Simulation summary

HSE12 run on Mn3PdPt2 (space group P3m1, #156) (remark: not the ground state) finished: net spin moment = 2.35 μ_B/atom
TM run on Al6Rh2CuCo2Ru (space group Pmm2, #25) (remark: doubtful: it includes the strain energy of another functional's geometry) finished: formation energy from the elements = -0.71 eV per atom
DFT-PBEsol run on Co3Pt2Si5 (space group C2/m) finished: average DOS within approximately ±0.2 eV of the Fermi level = 0.471 states/eV per atom
MACE-MPA-0 (machine-learned potential) run on AlPb2TaO6 (space group Fm-3m) finished: bulk modulus B0 = 166 GPa
HSE03 run on AgIn4AlSe8 (space group P-42m) finished: calculated direct gap Eg,dir = 1.283 eV
DFT-r2SCAN run on ordered WGe0.75Si1.25 (space group Cm, #8), (010) plane strained biaxially by +3.6% finished: longest Si bond length in the first coordination shell = 2.825 Å, strain perpendicular to the (010) plane = -1.177 %
DD-r2SCANH run on W2Ca6N6O (space group R-3, #148) finished: threshold energy for strong absorption (10 per micrometer) = 2.920 eV, reflectance (589 nm) = 18.77 %, index of refraction at 589 nm = 2.529, optical constant k at λ = 589 nm = 0.000, index of refraction at 193 nm = 2.534, optical constant k at λ = 193 nm = 1.220
DFT-PBEsol run on Pt3NiGe4 (space group Pm) (remark: without LO-TO splitting) finished: top zone-centre optical mode = 271 1/cm
r2SCAN+rVV10 run on Si2CN4 (space group Aea2), +1% uniaxial strain along [010] finished: volume = 13.1 Å^3/atom
DFT-HSE06 run on VInCaF6 (space group P312, #149), uniaxial strain ∥ [0001]: +1% finished: volume = 18.5 Å^3/atom
DFT-PBEsol run on Pd2Si5GeP4 (space group P1, #1) finished: volume = 17.1 Å^3/atom
DFT-PBEsol run on SnGe3Se3Te (space group Amm2, #38), (100) biaxial strain, ε∥ = +2%, ε⊥ = 0 finished: threshold energy for strong absorption (10 per micrometer) = 0.849 eV, reflectance (589 nm) = 70.17 %, index of refraction at 589 nm = 4.144, optical constant k at λ = 589 nm = 5.394, index of refraction at 193 nm = 1.108, optical constant k at λ = 193 nm = 1.982
LAK run on WNbTe4 (space group Cm, #8) (remark: doubtful: it includes the strain energy of another functional's geometry) finished: formation energy from the elements = -0.19 eV per atom
sX-LDA run on AlIn3Br12 (space group C2), +0.8% biaxial strain in the (100) plane finished: calculated direct gap Eg,dir = 3.583 eV
r2SCAN50 run on HfZrSeO5 (space group Pm), -1.5% uniaxial strain along [010], other dimensions held finished: calculated band gap = 4.33 eV
MACE-MPA-0 (machine-learned potential) run on RuPtNiAl (space group F-43m) finished: volume = 13.7 Å^3/atom
DFT-PBEsol run on Zr2FeRh (space group Cmmm) finished: calculated band gap = 0.00 eV
MACE-MPA-0 (machine-learned potential) run on WN (space group P63mc), started as wurtzite (remark: doubtful) finished: relative energy E_rel (reference: P63mc structure) = 56.17 meV/atom
SevenNet-0 (machine-learned potential) run on In3Ti5 (space group P63/mcm, #193) finished: volume = 19.3 Å^3/atom
DFT-PBEsol run on TlLi2AsS4 (space group I-42m, #121), (100) plane strained biaxially by +0.5% finished: threshold energy for strong absorption (10 per micrometer) = 2.614 eV, reflectance (589 nm) = 25.59 %, index of refraction at 589 nm = 3.023, optical constant k at λ = 589 nm = 0.255, index of refraction at 193 nm = 1.681, optical constant k at λ = 193 nm = 2.035
DFT (LDA) run on half-Heusler MgCuSb (space group F-43m) finished: volume = 19.2 Å^3/atom; vs expt.: volume 19.55 Å³/atom (diffraction)
rev-vdW-DF2 run on Pb4SiC3 (space group P-6m2) finished: average DOS within approximately ±0.2 eV of the Fermi level = 0.568 states/eV per atom
vdW-DF2 run on Sr2LuFeO6 (space group Fm-3m) finished: ν (Hill average) = 0.311, longitudinal acoustic velocity (polycrystalline average) = 5.899 km s⁻¹, aggregate shear-wave velocity VS = 3.088 km s⁻¹, Debye temperature derived from elastic moduli = 430.8 K
GW (G₀W₀@PBE) run on tetrabasic lead sulfate (Pb5SO8), (001) biaxial strain, ε∥ = +2%, ε⊥ = 0 finished: calculated band gap = 3.21 eV